First-principles data

HSE06+TS (on r2SCAN+rVV10's structures) predicts that 1T-VSe2 (scheme: MBD-FI, parts: layers) has an E_exf (HSE06+TS) of 31.1 meV/Å². r2SCAN gives monoclinic Al1 Fe1 N4 Sc1 V1 [Cm] a calculated E_gap of 0.00 eV. r2SCAN+rVV10 gives Bi3GaTe6 [P-3m1] a ρ of 7.63 g cm⁻³, an energy relative to the most stable decomposition products of 132 meV per atom, an atomization energy per atom of 2.73 eV atom⁻¹ and a DOS at the Fermi level of 0.09 per eV per atom. r2SCAN+rVV10 gives CuCoIn2Se5 [P1] a ΔHf of -0.48 eV atom⁻¹. r2SCAN gives trigonal B3 Cd1 Hf2(0001) surface [P-3m1] a surface formation energy of 0.95 J/m2. PBEsol gives MgZnGaNbO6 [R3] a ρ of 5.56 g cm⁻³ and an energy relative to the most stable decomposition products of 71 meV per atom. r2SCAN+rVV10 predicts that cubic Cu1 Ga1 P1 [F-43m] has a ΔHf of 0.17 eV atom⁻¹. r2SCAN gives triclinic Ba5 Na2 Si32 Sr10 [P1] a ΔHf of -0.37 eV atom⁻¹. r2SCANh predicts that monoclinic Al2 S4 Zn1 [Pc] has a V/N of 21.0 A^3/atom. When Al2 S4 Zn1 (Fd-3m) is measured, the volume is 17.88 Å³/atom (diffraction). r2SCAN predicts that tetragonal Co1 Cu1 Pb9 Pd8 Zr9(100) surface [I-4m2] has a work function of 4.15 eV. r2SCAN+rVV10 gives trigonal Mg1 Na2 Sc2 Te5 [P3m1] a bulk modulus K of 37 GPa. r2SCAN+U predicts that rhombohedral Fe1 Ni2 O6 Sb1 [R3] has a bulk modulus K of 199 GPa. r2SCAN predicts that MoMnC [P2/m] has a calculated E_gap of 0.00 eV. r2SCAN gives orthorhombic In1 Mg3 N3 [Pnma] a ρ of 4.21 g cm⁻³, an energy relative to the most stable decomposition products of 23 meV per atom and an atomization energy per atom of 3.79 eV atom⁻¹. r2SCAN+rVV10 gives rhombohedral In3 Lu2 P5 [R3m] a ρ of 5.92 g cm⁻³, an energy relative to the most stable decomposition products of 163 meV per atom, an atomization energy per atom of 4.26 eV atom⁻¹ and a DOS at the Fermi level of 0.05 per eV per atom. r2SCAN predicts that orthorhombic B2 Fe1 Mn3 [Fmm2] has a largest atomic magnetic moment of 2.79 μB, a magnetization of 0.00 T, a Fermi-level spin polarization magnitude of 0.00 % and an energy by which FM order is favored over the best competing order of -7 meV per magnetic atom. r2SCAN gives cubic Fe1 Ir1 [Pm-3m] a largest atomic magnetic moment of 3.35 μB, a magnetization of 0.00 T, a Fermi-level spin polarization magnitude of 0.00 % and an energy by which FM order is favored over the best competing order of -138 meV per magnetic atom. HSE06 gives Ba2MgIrO6 [R-3m] a V/N of 13.7 A^3/atom. r2SCAN predicts that orthorhombic Si3 Y2 [Imm2] has a ΔHf of -0.68 eV atom⁻¹. r2SCAN+DMFT at 600 K with a fixed double counting, paramagnetic gives orthorhombic Cr3 Rh5 [Amm2] (double counting: fixed, bands: r2scan, kelvin: 600) a calculated paramagnetic-phase band gap from dynamical mean-field theory of 0.0 eV, a maximum single-axis long-lived local moment of the paramagnetic phase from DMFT of 1.00 μB and a maximum DMFT instantaneous local moment √⟨m_z²⟩ of 2.40 μB. r2SCAN predicts that monoclinic Co1 Cs1 H3 K1 [C2/m] has a ΔHf of -0.04 eV atom⁻¹. r2SCAN gives cubic Ir4 Pa1 Sb4 Sc3(111) surface [P-43m] a surface formation energy of 1.33 J/m2. r2SCAN predicts that In3Ge2 [Cmcm] has a calculated E_gap of 0.00 eV. r2SCAN+U gives orthorhombic Cu4 Ge1 O6 [C222] a bulk modulus K of 125 GPa. r2SCAN gives tetragonal Ba1 O4 S1 [I-42m] a ΔHf of -2.40 eV atom⁻¹. In experiments on Ba1 O4 S1 (Pnma), the formation enthalpy is -1473.2 kJ/mol (298 K). HSEsol predicts that monoclinic Be1 C2 Ca1 O6 [C2] has a V/N of 13.2 A^3/atom. r2SCAN gives orthorhombic La3 Pt1 Rh2 [Cmcm] a ρ of 9.35 g cm⁻³, an energy relative to the most stable decomposition products of 15 meV per atom, an atomization energy per atom of 5.68 eV atom⁻¹ and a DOS at the Fermi level of 0.42 per eV per atom. r2SCAN+U gives Ni3HfO5 [P-1] a V/N of 10.3 A^3/atom. r2SCAN gives cubic Co3 Zn1 [Fm-3m] an elastic shear modulus of 77 GPa and a tensile modulus of 203 GPa. r2SCAN+rVV10 gives monoclinic O5 Sn1 W1 [P21/c] a V/N of 11.7 A^3/atom. r2SCAN predicts that trigonal Co1 Ir4 Mn3 [P-3m1] has a total magnetic moment per atom of 0.00 Bohr magnetons per atom. HSE06 gives monoclinic Gd2 La6 O11 [Pm] a calculated E_gap of 1.49 eV.